crystal, space group, system, method, remark, result, lab value
trigonal ZrSn2S5Se, No. 156, -, rVV10, without LO-TO splitting, highest optical phonon frequency at Γ 326 cm⁻¹, -
NbAs, I41md, -2% biaxial strain in the (110) plane, HISS, -, mean atomic volume 16.5 Å³ per atom, unstrained NbAs (I41md): volume 17.39 Å³/atom (diffraction)
monoclinic Sr2LaTaO6, No. 12, -, r2SCAN, -, hole eff. mass (directional harmonic avg.) 3.151 mₑ, -
NbRuMo2, Imm2, -, HSE12s, -, mean atomic volume 15.4 Å³ per atom, -
tetragonal LuTiAl6, No. 123, -, PBEsol, -, lowest q = 0 optical phonon frequency ν_opt (minus sign if imaginary) 137.9 cm⁻¹; phonon contribution to the basal-plane electrical resistivity at room temperature 11.22 uOhm cm; phonon-limited resistivity along the c axis at room temperature 10.70 uOhm cm; total EPC strength λ 0.270; mean free path of electrons at room temperature 13.88 nm, -
tetragonal Ba2AgSbO6, No. 87, -, SevenNet-l3i5 (machine-learned potential), -, compression modulus 91 GPa, -
triclinic Al2SeSI2, No. 2, -, r2SCAN+D3(BJ), -, mean atomic volume 31.3 Å³ per atom, -
perovskite BiInO3, No. 33, -1.2% biaxial strain in the (001) plane, PBEsol, -, static relative permittivity 31.9, "BiInO3 (Pnma): static permittivity 45 (film, impedance analyser)"
cubic Ca3InN, No. 221, -, vdW-DF3-opt1, -, mean atomic volume 23.1 Å³ per atom, -
monoclinic CaNb2O6, No. 12, -, DD-PBE0+SOC, -, calculated band gap 6.07 eV, -
cubic Na3SbS4, No. 215, -, r2SCAN, -, calculated E_g^dir 2.074 eV, -
rhombohedral Te2Se, No. 160, at 1.5 GPa, HSE06+D3(BJ), -, calculated E_g^dir 0.875 eV, -